Computed values

Q: What does HSEsol give for Zr6C5 in C2/m (on the lattice of Ti6C5)?
A: The calculated band gap is 0.00 eV.

Task: estimate the GAM result for MgO in P63/m.
Answer: volume 14.6 Å³ per atom
When MgO (Fm-3m) is measured, the volume is 9.34 Å³/atom (diffraction).

Task: estimate the r2SCAN result for NbPd₂ in Immm, orthorhombic.
Answer: lowest optical phonon at the zone centre (negative if imaginary) 133.6 cm⁻¹

Task: estimate the PET-OMAD-S (machine-learned potential) result for ordered Ta₂.₅Nb₀.₅Rh in P4̄m2, tetragonal.
Answer: volume 16.7 Å³ per atom

Task: estimate the MS0 result for SrCaCdAsSb in Cmc2₁, orthorhombic (uniaxial strain ∥ [100]: -2%).
Answer: energy relative to the unstrained cell 3.066 meV/atom and uniaxial stress, positive in tension -1.620 GPa

Q: What does LDA (VWN) give for Mg3Cu2Ag3 in P-62m?
A: The calculated band gap is 0.00 eV.

Task: estimate the r2SCAN result for Hf₄Cr in I4/m, tetragonal (lattice parameters set to Ta₄Cr values) (remark: without LO-TO splitting).
Answer: highest zone-center phonon 269 cm⁻¹

Task: estimate the MACE-MPA-0 (machine-learned potential) result for Ti2Ag in I4/mmm (+2% uniaxial strain along [100]).
Answer: volume 17.3 Å³ per atom

Q: What does HSE06 give for Cs2KYCl6 in Fm-3m?
A: The calculated band gap is 6.54 eV.

Q: What does GFN1-xTB (tight binding) give for TaSi₃C₄ in R3m, rhombohedral?
A: The density of states within about 0.2 eV of the Fermi level is 0.407 states/eV per atom.

Q: What does HSE06 give for Ni₃Sb in P6₃/mmc, hexagonal?
A: The formation energy is -0.15 eV per atom.
When Ni3Sb (δ, Pmmn) is measured, the formation enthalpy is -75.3 kJ/mol.

Task: estimate the r²SCAN+rVV10 result for Ba₂TaO₄ in I4/mmm, tetragonal (pressure: 2 GPa).
Answer: density of states within about 0.2 eV of the Fermi level 0.286 states/eV per atom

Q: What does r²SCAN+rVV10 give for CoC₂N₂S₂ in C2/m, monoclinic?
A: The volume is 16.1 Å³ per atom.
In experiments on it, the volume is 16.72 Å³/atom (300 K, diffraction).

Q: What does AM05 give for ordered FeSn₀.₅Ge₀.₅ in Immm, orthorhombic?
A: The volume is 13.2 Å³ per atom.

Q: What does r2SCAN give for B₃AsPSb in Cm, monoclinic (remark: doubtful)?
A: The static dielectric constant is 10.2.

Q: What does SevenNet-l3i5 (machine-learned potential) give for ZrNiCuSi₂ in I4̄m2, tetragonal (uniaxial strain ∥ [100]: +1.2%) (remark: without LO-TO splitting)?
A: The highest zone-center phonon is 496 cm⁻¹.

Task: estimate the HSE12 result for Cu₂ZrP₂ in P3̄m1, trigonal (lattice parameters set to Cu₂ZrAs₂ values).
Answer: calculated band gap 0.00 eV

Task: estimate the OFR2 result for TaRhCoCu in F-43m.
Answer: formation energy -0.24 eV per atom

Q: What does PBEsol+D3(BJ) give for Sn3S2Se4 in P3m1 (+0.5% uniaxial strain along [0001])?
A: The calculated smallest direct gap is 1.003 eV.

Q: What does rev-vdW-DF2 give for HfMoSi2C4 in P3m1 (-2% biaxial strain in the (0001) plane) (remark: doubtful: the average over energy may be far from the value at the Fermi level itself, and can even change the other way)?
A: The density of states within about 0.2 eV of the Fermi level is 0.433 states/eV per atom.

Q: What does r2SCAN give for CaY₂Au₃ in P4/mmm, tetragonal?
A: The volume is 23.3 Å³ per atom.

Task: estimate the PBEsol result for FePtNi10 in C2/m.
Answer: density of states within about 0.4 eV of the Fermi level 1.263 states/eV per atom, spin polarisation near the Fermi level -58.03 % and largest spin moment on one atom 2.925 μB

Task: estimate the vdW-DF-C09 result for Al₂NP in R3m, rhombohedral.
Answer: shear modulus (Hill average) 55.28 GPa, Young's modulus (Hill average) 141.9 GPa, elastic constant C11 179.6 GPa, elastic constant C12 60.46 GPa, elastic constant C13 63.51 GPa and elastic constant C33 265.4 GPa

Q: What does SCAN+rVV10 give for In2SnTeO8 in Cmmm (at 6 GPa)?
A: The volume is 11.9 Å³ per atom.

Q: What does r2SCAN give for LaSc₂Cu in P4mm, tetragonal?
A: The density of states within about 0.2 eV of the Fermi level is 1.602 states/eV per atom and the mean Fermi velocity is 1.865 10⁵ m/s.

Q: What does r²SCAN+SOC give for YNbN2 in R-3m?
A: The density of states within about 0.2 eV of the Fermi level is 0.364 states/eV per atom and the mean Fermi velocity is 5.340 10⁵ m/s.

Q: What does PET-OMAD-S (machine-learned potential) give for Ga2AlAs3 in I-4m2 (+1% biaxial strain in the (001) plane)?
A: The mean lattice thermal conductivity at 300 K is 25.22 W/(m K), the lattice thermal conductivity across the c axis at 300 K is 27.58 W/(m K) and the mean lattice thermal conductivity at 300 K with a single isotope of each element is 25.54 W/(m K).

Task: estimate the r2SCAN result for Hf2Zr2O in P4/mmm.
Answer: formation energy -1.17 eV per atom

Q: What does r2SCAN give for TiTaAl2 in Cmmm?
A: The volume is 16.3 Å³ per atom.

Q: What does r2SCAN give for In2ScAl2N5 in R3m (on the lattice of In2GaAl2N5)?
A: The mean distance to the nearest neighbour is 1.949 Å and the mean distance from the Sc site to its 4 nearest neighbours is 2.043 Å.

Task: estimate the HSE06 result for ordered Mg₀.₅Zn₀.₅Se in R3m, rhombohedral (-3% (0001) biaxial strain).
Answer: calculated band gap 2.81 eV

Task: estimate the r2SCAN result for MgZn₂C₃N₆ in C2/m, monoclinic.
Answer: density 3.565 g/cm³, mean distance to the nearest neighbour 1.465 Å, lattice constant a 5.616 Å, lattice constant b 9.728 Å, lattice constant c 5.045 Å and β of the conventional cell 111.6 °